First-principles data

Na5H4F in R-3m (+1% (0001) biaxial strain) was studied in HSE06, where its cell volume per atom equals 13.8 A^3/atom. Within LDA, Ga2STe2 in Imm2 is found to have a CBM effective mass of 0.29 m_0. Ir2Sc4Li in R-3m was studied in HSE06, where its elastic constant C33 equals 123.1 GPa, its elastic constant C44 equals 32.45 GPa, its polycrystalline Poisson's ratio ν (Hill average) equals 0.432, its longitudinal wave speed c_L in a polycrystal equals 4.164 km/s, its polycrystalline shear wave velocity equals 1.444 km/s and its θ_D^el equals 182.9 K. Within SevenNet-l3i5 (machine-learned potential), NiPd2Ge4 in R-3m is found to have a B_0 of 107 GPa. Within PBEsol, AlFeLa2O6 in C2/m (+2% (001) biaxial strain) (remark: doubtful) is found to have a hole effective mass (harmonic mean over directions) of 1.708 m_0. Within r2SCAN, CaSrSTe in R3m is found to have a θ_D^el of 288.9 K. Within mTASK, ordered YIn0.5Al0.5N2 in C2/m (remark: doubtful) is found to have a CBM effective mass of 0.47 m_0. Within MS-PBEl, zircon-type LuVO4 in I41/amd is found to have a cell volume per atom of 13.1 A^3/atom. In experiments on LuVO4 (I41/amd), the volume is 12.80 Å³/atom (298 K, diffraction).